{"formula": "SnSH2", "sg": "Cm", "case": "on the lattice of GeSH2", "xc": "rVV10", "remark": "without LO-TO splitting", "highest optical phonon frequency at Γ [cm^-1]": 4241}
{"formula": "2H-tantalum disulfide", "case": "+3% uniaxial strain along [11-20]", "xc": "BEEF-vdW", "remark": "without LO-TO splitting", "highest optical phonon frequency at Γ [cm^-1]": 384, "measured": "unstrained TaS2 (2H, P63/mmc): highest zone-centre phonon 400 cm⁻¹ (Raman spectroscopy)"}
{"formula": "ordered Ge0.5Si0.5O2", "sg": "P2/c", "xc": "DFT-r2SCAN", "remark": "without LO-TO splitting", "highest optical phonon frequency at Γ [cm^-1]": 879}
{"formula": "HgZnSSe", "sg": "R3m", "case": "-1% biaxial strain in the (0001) plane", "xc": "DFT-r2SCAN", "remark": "without LO-TO splitting", "highest optical phonon frequency at Γ [cm^-1]": 297}
{"formula": "AlCr2B", "sg": "P6_3/mmc", "case": "+1.6% uniaxial strain along [11-20]", "xc": "SevenNet-0 (machine-learned potential)", "remark": "without LO-TO splitting", "highest optical phonon frequency at Γ [cm^-1]": 874}
{"formula": "Tl2Pt2AgLa", "sg": "Cccm", "xc": "PET-OMAD-S (machine-learned potential)", "remark": "without LO-TO splitting", "highest optical phonon frequency at Γ [cm^-1]": 196}
{"formula": "Al3P2As", "sg": "Pmn2_1", "xc": "PET-OMAD-S (machine-learned potential)", "remark": "without LO-TO splitting", "highest optical phonon frequency at Γ [cm^-1]": 446}
{"formula": "Sr9Te2Se", "sg": "C2/m", "case": "on the lattice of Ba9Te2Se", "xc": "DFT-r2SCAN", "remark": "without LO-TO splitting", "highest optical phonon frequency at Γ [cm^-1]": 103}